Calculated properties

Formula; Space group; Theory; Shear modulus [GPa]; Young's modulus [GPa]; expt.
Ti3Nb2C3N2; P-3m1, No. 164; r²SCAN; 171; 430; Ti3Nb2C3N2 (alloy, Fm-3m): Young's modulus 480 GPa (sound velocity)
Ga2GeAs; P-4m2; r²SCAN; 29; 76; -
La3NiSe4; I-42d, No. 122; r²SCAN; 25; 67; -
Sc4AlO3; P63/mmc, No. 194; r²SCAN; 99; 240; -
Ta4C3N; Pm-3m, No. 221; r²SCAN; 213; 530; -
GaAlTe2; P63mc, No. 186; r2SCAN+rVV10; 16; 41; -
Hf2ZrGeO8; I-42m, No. 121; r²SCAN; 45; 126; -
K2TaNbO6; R3m; r²SCAN; 51; 136; -
CuGaTeSe; Cc, No. 9; r2SCAN+rVV10; 30; 78; -
RbTaN2; Pna21, No. 33; r²SCAN; 28; 71; -
W3B2; Cmmm, No. 65; GGA-PBEsol; 200; 505; -
Cu5S2Cl3; C2, No. 5; r²SCAN; 15; 41; -